compound & symmetry & case & method & calculated band gap [eV] & measured \\
\hline
tetragonal TiCaO$_3$ & - & - & GW (G0W0@HSE06) & 4.37 & TiCaO3 (Pnma): band gap = 3.5 eV (approximate value) \\
orthorhombic V$_2$HfP & Cmcm, no. 63 & - & r2SCAN & 0.00 & - \\
Ag5Se2S & Imm2 & (100) surface, 4.4 Å film & r2SCAN & 0.00 & - \\
Zn2SiF8 & C2/m & (100) surface, 8.7 Å film & HISS & 7.67 & - \\
monoclinic Ti$_3$Nb$_2$C$_5$ & C2/m, no. 12 & (100) surface plane, 8.9 Å film & LDA & 0.00 & - \\
rhombohedral In$_5$P$_3$As$_2$ & R-3m, no. 166 & (11-20) surface plane, 7.8 Å film & r2SCAN+D4 & 0.00 & In5P3As2 (alloy, F-43m): band gap = 0.93 eV (film, 4 K, photoluminescence) \\
orthorhombic CaSrSe$_2$S$_2$ & Pnc2, no. 30 & - & HSE06 & 1.83 & - \\
tetragonal BiYLa & I4/mmm, no. 139 & (100) surface plane, 8.9 Å film & r2SCAN & 0.00 & - \\
tetragonal AlZn$_2$SrSi & I4mm, no. 107 & (100) surface plane, 8.5 Å film & HSE06 & 0.00 & - \\
trigonal TaSeTe & P3m1, no. 156 & - & r2SCAN+D3(BJ) & 0.00 & - \\
tetragonal Ag$_4$RhSc$_5$ & P4/mmm, no. 123 & (101) surface plane, 9.7 Å film & r2SCAN & 0.00 & - \\
NiCu4Al5 & P4/mmm & (101) surface, 11.6 Å film & r2SCAN+rVV10 & 0.00 & - \\